Computed values

1. Sr2ZrCl8 (P21/c): r²SCAN+rVV10 ΔE_f -2.56 eV atom⁻¹
2. cubic HgLu₃N (Pm-3m): GGA-PBE calculated band gap E_g 0.00 eV
3. tetragonal RuFe₃Cs₄O₈ (P-4): r²SCAN volumetric mass density 5.09 g/cm^3, energy above the convex hull of competing phases 95 meV per atom, cohesive energy E_c 4.43 eV atom⁻¹
4. tetragonal NH₄ReO₄ (I4₁/a): GGA-PBE cell volume per atom 12.5 Å³ per atom; vs experiment: volume 11.18 Å³/atom (80 K, diffraction)
5. orthorhombic AlMnTi (Amm2): r²SCAN (remark: the magnetic order is undecided) magnetic moment 0.21 Bohr magnetons per atom
6. orthorhombic CoScB₂ (Pnma): r²SCAN ΔE_f -0.66 eV atom⁻¹
7. Co2ZnIn5 (Pnnm): r²SCAN magnetic moment 0.12 Bohr magnetons per atom
8. CsRbTc2I6 (Fm-3m): r²SCAN cell volume per atom 41.0 Å³ per atom
9. triclinic NiTlF₆ (P-1): r²SCAN+U cell volume per atom 12.8 Å³ per atom
10. Sn2ClF7 (P-4m2): HSE calculated minimum vertical gap between the valence and conduction bands 3.87 eV
11. KNaAs2Te2O12 (P-3): r²SCAN+rVV10 calculated band gap E_g 3.68 eV
12. C15 Zn₂Hf (Fd-3m): GGA-PBE modulus of elasticity in shear 59.5 GPa, Young's modulus E 151 GPa
13. Cr3O4(OH)2 (Cm): r²SCAN cell volume per atom 9.5 Å³ per atom
14. monoclinic Nb₂Rb₂P₂S₁₁ (P2₁/m): DD-r²SCANH with spin-orbit coupling calculated band gap E_g 2.78 eV
15. tetragonal MgLiRbS₂ (I-4m2): GGA-PBE magnetic moment 0.00 Bohr magnetons per atom
16. orthorhombic Hg₂LuNaF₆ (Cmcm): r²SCAN ΔE_f -2.87 eV atom⁻¹
17. monoclinic CuLuRaSe₃ (P2₁/m): r²SCAN (remark: the crystal is unstable) reaction energy ΔE_rxn for decomposition releasing Se(s) 0.86 eV per Se atom
18. monoclinic CrSbO₄ (P2₁/c): r²SCAN+U volumetric mass density 6.06 g/cm^3
19. rhombohedral ReCu₃Ba₄O₁₂ (R-3m): GGA-PBEsol cell volume per atom 13.1 Å³ per atom
20. Fe3NiSb4 (P63/mmc): r²SCAN stabilisation energy of non-collinear magnetic order with respect to the lowest-energy collinear order 2.5 meV per magnetic atom, energy gain of noncollinear order at fixed geometry 4.3 meV per magnetic atom, energy lowering from the most stable planar or collinear to a non-coplanar spin structure 0.0 meV per magnetic atom, energy gain ΔE of the lowest spin order identified, collinear or noncollinear, vs. the candidate's own order 2.5 meV per magnetic atom, angle between moments on the nearest non-collinearly aligned neighbours 120 °, net magnetic moment per magnetic atom with unconstrained spin directions 0.00 μB
21. half-Heusler ZrIrAs (F-43m): HSE calculated band gap E_g 1.06 eV
22. layered double perovskite CdBi₂Cs₄Cl₁₂: HSE calculated minimum vertical gap between the valence and conduction bands 3.86 eV; vs experiment: optical gap 3.2 eV (powder, diffuse reflectance)
23. YZrF7 (Cmcm): r²SCAN cell volume per atom 17.5 Å³ per atom
24. orthorhombic AuNa₂Sb (Cmcm): HSE cell volume per atom 26.1 Å³ per atom; vs experiment: volume 25.62 Å³/atom (diffraction)
25. CsGaCl4 (I41/a): r²SCAN+rVV10 cell volume per atom 32.9 Å³ per atom; vs experiment: CsGaCl4 (Pnma): volume 31.91 Å³/atom (diffraction)
26. hexagonal Pd₂As (P-62m): r²SCAN+rVV10 ΔE_f -0.37 eV atom⁻¹
27. orthorhombic MnLi₃N₂ (Ibam): r²SCAN ΔE_f -0.60 eV atom⁻¹
28. tetragonal Cu₂BaO₂F₂ (I4₁): r²SCAN volumetric mass density 5.59 g/cm^3, energy above the convex hull of competing phases 260 meV per atom, cohesive energy E_c 4.43 eV atom⁻¹
29. tetragonal SnPt₂Lu₂ (P4/mbm): GGA-PBE ΔE_f -1.09 eV atom⁻¹
30. tetragonal Cu₃NiLi₂Ge₂ (P4/nmm): r²SCAN cell volume per atom 12.1 Å³ per atom
31. orthorhombic V₂PbO₆ (Pnma): r²SCAN volumetric mass density 5.89 g/cm^3, energy above the convex hull of competing phases 10 meV per atom, cohesive energy E_c 5.54 eV atom⁻¹; vs experiment: density 5.88 g/cm³
32. rhombohedral Ni₃Cu₂O₈ (R-3m): r²SCAN+U (remark: the magnetic order is undecided) magnetic moment 0.09 Bohr magnetons per atom